Al4AsP3 (P-43m); r2SCAN; cell volume per atom 21.0 Å^3/atom
K4CdP2 (R-3m), [11-20] axis strained uniaxially by +1.6%; SevenNet-l3i5 (machine-learned potential); cell volume per atom 36.9 Å^3/atom
WCrGe2Si2 (Amm2), +1% equibiaxial strain in (100); MACE-MPA-0 (machine-learned potential); cell volume per atom 14.1 Å^3/atom
wurtzite InSb (P63mc), -0.8% equibiaxial strain in (0001); PBE; cell volume per atom 36.1 Å^3/atom; vs measured: unstrained InSb (F-43m): volume = 34.12 Å³/atom (diffraction)